{"compound": "tetragonal silver mercury iodide", "system": "mobile electrons", "method": "HSE06 + SOC", "(S²σ/τ)_max at room temperature [×10¹⁰ W/(m K² s)]": 3.2, "(S²σ/τ)_max at T = 600 K [×10¹⁰ W/(m K² s)]": 8.8, "(S²σ/τ)_max at T = 900 K [×10¹⁰ W/(m K² s)]": 14}
{"compound": "Ir", "space_group": "P63/mmc", "method": "DFT (r2SCAN)", "ħΩ_p [eV]": 8.9, "⟨v_F²⟩^(1/2) [×10⁶ m/s]": 0.67, "Fermi-level density of states g(E_F) summed over spin [per eV per atom]": 0.95, "λ": 0.49, "transport EPC parameter": 0.55, "phonon energy at which the cumulative transport electron-phonon coupling reaches half its total [meV]": 17, "measured": "Ir (Fm-3m): electron–phonon coupling constant = 0.34 (by McMillan's formula)"}
{"compound": "NaTlNiF6", "space_group": "P-31c", "method": "r²SCAN+U", "rms vibrational amplitude of fluorine in the c direction at 298 K [Å]": 0.143, "u_rms of F perpendicular to c at 298 K [Å]": 0.124}
{"compound": "ordered Cd0.25Zn0.75O", "space_group": "P3m1, No. 156", "system": "mobile electrons", "method": "r²SCAN + SOC", "remark": "The undoped crystal's own electrons and holes change the coefficient by 10 μV/K or more up to 10¹⁸ per cm³ at 900 K, and the second set's often at heavier doping and lower temperature too. Those values hang on the gap, and on giving electrons and holes the same relaxation time. r2SCAN usually makes a gap too narrow. HSE06 gives these bands a gap of 1.70 eV", "(S²σ/τ)_max at room temperature [×10¹⁰ W/(m K² s)]": 1.5, "(S²σ/τ)_max at T = 600 K [×10¹⁰ W/(m K² s)]": 4.1, "(S²σ/τ)_max at T = 900 K [×10¹⁰ W/(m K² s)]": 7.5}
{"compound": "Cu2Mg7O9", "space_group": "P-1, No. 2", "method": "DFT (r2SCAN)", "RMS atomic displacement (O, a axis, 298 K) [Å]": 0.069, "square root of the b-axis mean-square displacement of O at 298 K [Å]": 0.068, "rms vibrational amplitude of oxygen in the c direction at 298 K [Å]": 0.065}
{"compound": "YIr4B4", "space_group": "P4_2/n, No. 86", "system": "valence-band holes", "method": "r²SCAN + SOC", "remark": "The undoped crystal's own electrons and holes change the coefficient by 10 μV/K or more up to 10²¹ per cm³ at 300 K, up to 10²¹ at 600 K and up to 10²¹ at 900 K, and the second set's often at heavier doping and lower temperature too. Those values hang on the overlap, and on giving electrons and holes the same relaxation time. r2SCAN can close a real gap. HSE06 gives these bands no gap", "thermoelectric power at 900 K and a carrier density of 1e+18 cm⁻³ [μV K⁻¹]": 13, "thermoelectric power at 900 K and a carrier density of 1e+19 cm⁻³ [μV K⁻¹]": 13, "thermoelectric power at 900 K and a carrier density of 1e+20 cm⁻³ [μV K⁻¹]": 13, "thermoelectric power at 900 K and a carrier density of 1e+21 cm⁻³ [μV K⁻¹]": 13}
{"compound": "Sr2HfS4", "space_group": "Pbam, No. 55", "method": "r²SCAN + SOC", "electrical conductivity per relaxation time σ/τ of the undoped material at 900 K [×10¹⁸ per Ω m s]": 7.6e-05}
{"compound": "thorium monophosphide (ThP)", "space_group": "Fm-3m, No. 225", "method": "DFT (r2SCAN)", "mean atomic volume [Å³ per atom]": 25.3, "measured": "volume = 24.62 Å³/atom (diffraction)"}
{"compound": "germanium monotelluride (GeTe)", "space_group": "Pnma, No. 62", "method": "HSE06 + SOC", "Seebeck coefficient at zero doping and 300 K with 1/τ(E) ∝ DOS(E) [μV K⁻¹]": 114, "Seebeck coefficient at zero doping and 600 K with 1/τ(E) ∝ DOS(E) [μV K⁻¹]": -15, "Seebeck coefficient at zero doping and 900 K with 1/τ(E) ∝ DOS(E) [μV K⁻¹]": -61}
{"compound": "strontium tellurate (SrTeO4)", "space_group": "Pbcn, No. 60", "method": "DFT (r2SCAN)", "most intense Raman peak [1/cm]": 783, "area percentage of the strongest Raman peak": 35, "absolute Raman scattering efficiency of the strongest line [×10⁻⁹ per cm per sr]": 190, "total Raman scattering efficiency [×10⁻⁹ per cm per sr]": 530, "directionally averaged high-frequency permittivity": 3.12}
{"compound": "Ba3CrO5", "space_group": "I4/mcm", "method": "r²SCAN+U", "remark": "has imaginary modes", "largest imaginary phonon frequency [1/cm]": -76, "ω_max [1/cm]": 770}
{"compound": "HfZr4C5", "space_group": "I4/mmm", "method": "DFT (r2SCAN)", "(1/ρ)(dρ/dT) at room temperature [% per K]": 0.50, "volume resistivity at 77 K [uOhm cm]": 1.0, "lowest 8 nm nanowire resistivity among the three axes at room temperature [uOhm cm]": 45, "electronic mean free path λ at room temperature weighted by contribution to the current [nm]": 20, "Drude relaxation time at room temperature [fs]": 26, "κ_el at room temperature from the Wiedemann–Franz relation [W/m·K]": 39}